Simulation summary

PBEsol gives TbTe2 (P4/nmm, no. 129) an average volume per atom of 28 Å³ per atom.

PET-OMAD-S+D3(BJ) (machine-learned potential) predicts that zirconium silicate (ZrSiO4) (Cmmm, no. 65) has an average volume per atom of 10 Å³ per atom. Experimentally, ZrSiO4 (I41/amd) has a volume of 10.86 Å³/atom (diffraction).

PBE gives CuAu-ordered GaAs0.5Sb0.5 an average volume per atom of 27 Å³ per atom.

PET-OMAD-S (machine-learned potential) predicts that Zr5Al2C3 (R-3m) (-2.4% uniaxial strain along [0001]) has an average volume per atom of 16 Å³ per atom.

PBEsol gives WTeO6 (P4cc) an average volume per atom of 13 Å³ per atom.

r2SCAN predicts that BaAu2 (P6/mmm) has an average volume per atom of 29 Å³ per atom. Experimentally, it has a volume of 27.44 Å³/atom (diffraction).

rigid-ion Morse (force field) gives GeSi2O6 (C222) (-1% uniaxial strain along [100]) an average volume per atom of 15 Å³ per atom.

PET-OMat-S+D3(BJ) (machine-learned potential) predicts that SiO2 (P6322) has an average volume per atom of 16 Å³ per atom. In the lab, SiO2 (P3221) shows a volume of 13.03 Å³/atom (diffraction).

SevenNet-0 (machine-learned potential) gives LiGa2 (P6/mmm, no. 191) an average volume per atom of 17 Å³ per atom.

PBEsol gives ordered CuS0.5Se0.5 (P3m1, no. 156) (+2% biaxial strain in the (0001) plane) an average volume per atom of 18 Å³ per atom.

GFN1-xTB (tight binding) gives WTi2V2C5 (R3m, no. 160) (+1.6% biaxial strain in the (0001) plane) an average volume per atom of 9 Å³ per atom.

PET-OMat-S (machine-learned potential) gives Mo2Fe (Fmmm, no. 69) (+1% uniaxial strain along [001]) an average volume per atom of 14 Å³ per atom.